Computed values

According to PET-OMat-S (machine-learned potential), Ag₂Ni₃SbO₈ (R3̄m, rhombohedral) (at p = 4 GPa) has a volume of 11.8 Å³ per atom.

In experiments on NiFe (P4/mmm), the volume is 11.49 Å³/atom (diffraction). At the EAM (force field) level, L10 NiFe shows a volume of 10.3 Å³ per atom.

According to PBE+D3(BJ), ordered W₀.₅Mo₀.₅S₂ (P3̄m1, trigonal) ((0001) in-plane biaxial strain of -3%) has a volume of 16.5 Å³ per atom.

According to vdW-DF2, Pt₃RhAl₄ (R3, rhombohedral) has a volume of 15.9 Å³ per atom.

At the MACE-MPA-0 (machine-learned potential) level, CuScSi₂O₆ (C2/c, monoclinic) shows a volume of 14.8 Å³ per atom.

When Rh (Fm-3m) is measured, the volume is 13.75 Å³/atom (diffraction). At the DFT-LDA level, hcp Rh (P6₃/mmc, hexagonal) shows a volume of 13.4 Å³ per atom.

According to DFT (PBE), Cd4HgS2Te3 (Cm) (+2% biaxial strain in the (100) plane) has a volume of 32.6 Å³ per atom.

At the GFN1-xTB (tight binding) level, InGa4AlAs6 (P3m1) shows a volume of 23.8 Å³ per atom.

At the DFT (r2SCAN) level, LaSc (P4/mmm) (+2% biaxial strain in the (001) plane) (remark: doubtful: it relaxed to a cell whose proportions differ from the given one's by over 8%) shows a volume of 31.2 Å³ per atom.

Experiment gives unstrained HfO2 (P21/c) a volume of 11.53 Å³/atom (diffraction). According to PET-MAD-S 1.6 (machine-learned potential), ferroelectric orthorhombic HfO₂ (uniaxial strain ε = -0.8% along [010]) has a volume of 11.1 Å³ per atom.

According to r²SCAN+SOC, MgLi3 (P63/mmc) has a volume of 20.5 Å³ per atom.

At the DFT (PBEsol) level, SrCo₂ZrO₆ (P4/mmm, tetragonal) shows a volume of 10.0 Å³ per atom.

According to DFT (r2SCAN), alpha-LiMgP (uniaxial strain ε = +0.5% along [110]) has a volume of 17.9 Å³ per atom.

According to PET-OMAD-S (machine-learned potential), TiTaSi₂ (P6̄m2, hexagonal) has a volume of 15.1 Å³ per atom.

According to DFT (PBEsol), ordered MnS₀.₅Se₀.₅ (P3m1, trigonal) ((101̄0) in-plane biaxial strain of +0.8%) (remark: not the ground state) has a volume of 23.1 Å³ per atom.

According to PET-MAD-S 1.6 (machine-learned potential), RbWAs₂F (P4/mmm, tetragonal) has a volume of 21.4 Å³ per atom.

At the rev-vdW-DF2 level, ordered GeS₀.₅Se₀.₅ (Pmn2₁, orthorhombic) ((010) in-plane biaxial strain of -3%) shows a volume of 21.2 Å³ per atom.

Experimentally, AlNi (Pm-3m) has a volume of 11.96 Å³/atom (diffraction). According to DFT (r2SCAN), beta-AlNi has a volume of 11.8 Å³ per atom.

According to DFT (r2SCAN), KScSn₂O₆ (Amm2, orthorhombic) (at p = 8 GPa) has a volume of 12.6 Å³ per atom.

At the PET-MAD-S 1.6 (machine-learned potential) level, In4GaBi5 (R3m) (+2.25% biaxial strain in the (0001) plane) shows a volume of 38.4 Å³ per atom.

At the MEAM (force field) level, Fe₇Co (Im3̄m, cubic) shows a volume of 11.7 Å³ per atom.

According to DFT-LDA, HfZr₂Se₆ (Immm, orthorhombic) has a volume of 22.0 Å³ per atom.

According to DFT (PBE), BaFeSi (P21/c) has a volume of 25.5 Å³ per atom.

As measured, unstrained CdS (F-43m) has a volume of 24.81 Å³/atom (diffraction). According to Stillinger-Weber (force field), cubic CdS (F4̄3m, cubic) ((111) in-plane biaxial strain of +0.75%) has a volume of 25.1 Å³ per atom.